formula  space group  case  functional  remark  calculated band gap Eg [eV]  observed
Ti-Ru-Pd compound Ti3RuPd4  No. 123  -  PBEsol+SOC  -  0.0  -
corundum-type V2O3  R-3c  -2.4% biaxial strain in the (10-10) plane  DFT-HSE06  doubtful  1.2  unstrained V2O3 (C2/c): band gap 0.6 eV (at an unstated temperature)
HfPb2GeO8  No. 35  -  HSEsol  -  1.7  -
TlInCd2F4Cl2  No. 107  under 1 GPa  DFT (LDA)  -  1.1  -
NaLuSe2  R-3m  -  DFT-HSE06  -  2.8  -
Sc3Te2Se  No. 164  uniaxial strain ∥ [0001]: -3%  sX-LDA  -  0.0  -
zinc-blende SiGe  F-43m  -  DFT-HSE06  -  1.1  Si0.5Ge0.5 (alloy, amorphous): optical gap 1.45 eV (film, hydrogenated a-Si,Ge:H, about 50 at.% Ge, glow discharge, Tauc plot)
InGa3P2Bi2  P-4m2  -  DFT-HSE06  -  0.0  -
Ru-Au compound RuAu3  No. 65  using the RuRh3 cell parameters  optB86b-vdW  -  0.0  -
chromium molybdenum tungsten boride Cr3Mo2WB6  No. 5  -  DFT-HSE06  -  0.0  -
spinel ZnGa2O4  No. 227  -  DFT-PBEsol  -  2.5  -
CuSbSe2  No. 62  using the CuSbS2 cell parameters  DFT-HSE06  -  0.9  unstrained CuSbSe2 (Pnma): band gap 1.09 eV